First-principles data

* monoclinic In2GeSiO7 (Cm, monoclinic), -0.8% isotropic strain within the (100) plane: SevenNet-0 (machine-learned potential) volume per atom 12.8 Å3/atom
* PdIrSi (P-62m): r2SCAN volume per atom 14.1 Å3/atom
* monoclinic ordered Cd0.25Zn0.75Se (Pm, monoclinic): PBEsol volume per atom 23.8 Å3/atom
* orthorhombic ZrPbO3 (Cmcm, orthorhombic): PET-OMat-S+D3(BJ) (machine-learned potential) volume per atom 14.2 Å3/atom; vs experiment: ZrPbO3 (Pbam): volume = 14.25 Å³/atom (300 K, diffraction)
* delta-TiH2, uniaxially strained by +2.4% along [111]: SCAN volume per atom 7.0 Å3/atom; vs experiment: unstrained TiH2 (Fm-3m): volume = 7.42 Å³/atom (diffraction)
* tetragonal BiLiGe2P4 (I-4, tetragonal): PBE volume per atom 23.6 Å3/atom
* orthorhombic SnHfGa2Cu2O8 (Imm2, orthorhombic): PBEsol volume per atom 11.5 Å3/atom
* VO2(R), uniaxially strained by -1.2% along [001]: PBEsol volume per atom 9.6 Å3/atom; vs experiment: unstrained VO2 (P42/mnm): volume = 9.77 Å³/atom (diffraction)
* monoclinic WNb3O8 (P2/m, monoclinic), pressurized to 20 GPa: PBE volume per atom 10.8 Å3/atom
* monoclinic Mo2AlAuO8 (P2, monoclinic): PET-MAD-S 1.6 (machine-learned potential) volume per atom 11.2 Å3/atom
* thortveitite-type In2Ge2O7, pressurized to 2.5 GPa: SevenNet-l3i5 (machine-learned potential) volume per atom 13.2 Å3/atom; vs experiment: In2Ge2O7 (C2/m) at ambient pressure: volume = 12.73 Å³/atom (300 K, diffraction)
* tetragonal ordered Ge0.5Si2.5N4 (I-4, tetragonal): PBEsol volume per atom 9.9 Å3/atom